Formula & Symmetry & Case & Theory & Remark & Result & experimental value \\
\hline
ZnNa$_{2}$Si$_{3}$O$_{8}$ & P2$_{1}$, no. 4 & - & r2SCAN meta-GGA & signs depend on the cell's orientation & piezoelectric charge constant (d$_{14}$) -2.7 pC/N; piezoelectric charge constant (d$_{16}$) -0.4 pC/N; piezoelectric charge constant (d$_{21}$) 1.7 pC/N; piezoelectric charge constant (d$_{22}$) -1.5 pC/N; piezoelectric charge constant (d$_{23}$) -1.3 pC/N; piezoelectric charge constant (d$_{25}$) -1.8 pC/N & - \\
GaBe$_{2}$CuSe$_{4}$ & I$\bar{4}$2m, no. 121 & - & r2SCAN meta-GGA & - & average longitudinal optical (LO) phonon energy 45 meV & - \\
Cs2V3O8 & P4bm & - & r²SCAN+U & - & energy above hull (E$_{hull}$) 0.0 meV/atom; ρ$_{calc}$ 3.75 g/cm^3 & - \\
ZnNdPO & R$\bar{3}$m, no. 166 & - & r2SCAN meta-GGA & - & position of the strongest infrared absorption band 274 cm⁻¹; IR intensity of the most intense mode 948 km/mol; total IR intensity 3269 km/mol; frequency of the highest polar LO mode 533 cm⁻¹ & - \\
CuLa$_{3}$SiSe$_{7}$ & P6$_{3}$, no. 173 & - & r²SCAN+rVV10 and r²SCAN & - & Raman shift of the strongest line 224 cm⁻¹; area percentage of the strongest Raman peak 34; scattering efficiency of the strongest Raman line 940 ×10⁻⁹ per cm per sr; Raman efficiency summed over all modes 2800 ×10⁻⁹ per cm per sr; mean ε$_{∞}$ 7.57 & - \\
V$_{3}$CrSe$_{6}$ & P$\bar{1}$, no. 2 & at T = 300 K & r2SCAN meta-GGA & - & median phonon MFP for thermal transport 15 nm; median speed of heat-carrying phonons 2.3 km s⁻¹; median lifetime of heat-carrying phonons 6.3 ps & - \\
AsP$_{3}$ & Cm, no. 8 & at T = 300 K & r²SCAN+rVV10 & - & κ$_{lat}$ (a axis) 9.2 W/(m K); lattice contribution to the b-axis thermal conductivity 46 W/(m K); phonon thermal conductivity parallel to c 28 W/(m K) & - \\
SnInSe & P$\bar{3}$m1, no. 164 & at T = 300 K & r²SCAN+rVV10 & metallic, and in good metals electrons carry most of the heat; the lattice part leaves out scattering by electrons, so may be too high & κ$_{lat}$ (a axis) 5.6 W/(m K); lattice contribution to the b-axis thermal conductivity 5.6 W/(m K); phonon thermal conductivity parallel to c 1.3 W/(m K) & - \\
Bi$_{2}$Sr$_{2}$Ba$_{2}$S & I4/mmm, no. 139 & conduction electrons & r²SCAN+SOC & The undoped crystal's own electrons and holes change the coefficient by 10 μV/K or more up to 10¹⁸ per cm³ at 600 K and up to 10¹⁹ at 900 K, and the second set's often at heavier doping and lower temperature too. Those values hang on the gap, and on giving electrons and holes the same relaxation time. r2SCAN usually makes a gap too narrow. HSE06 gives these bands a gap of 0.60 eV & thermoelectric power at 600 K and a carrier density of 1e+18 cm⁻³ -393 μV K⁻¹; thermoelectric power at 600 K and a carrier density of 1e+19 cm⁻³ -251 μV K⁻¹; thermoelectric power at 600 K and a carrier density of 1e+20 cm⁻³ -103 μV K⁻¹ & - \\
Hg$_{3}$S$_{2}$F$_{2}$ & I2$_{1}$3, no. 199 & - & r2SCAN meta-GGA & - & specific heat at constant volume at 298 K 0.233 J g⁻¹ K⁻¹ & - \\
2H-AlCuO$_{2}$ & - & - & r2SCAN meta-GGA & - & Raman shift of the strongest line 773 cm⁻¹; area percentage of the strongest Raman peak 80; scattering efficiency of the strongest Raman line 130 ×10⁻⁹ per cm per sr; Raman efficiency summed over all modes 160 ×10⁻⁹ per cm per sr; mean ε$_{∞}$ 5.25 & AlCuO2 (R-3m): electronic permittivity = 3.6 (single crystal, along c, refractive index from interference fringes) \\
ScYO$_{3}$ & Imma, no. 74 & - & r2SCAN meta-GGA & - & energy above hull (E$_{hull}$) 83 meV/atom; cohesive energy (E$_{coh}$) 7.12 eV atom⁻¹; ρ$_{calc}$ 4.83 g/cm^3 & ScYO3 (perovskite, Pnma): density = 4.931 g/cm³ (from unit-cell volume) \\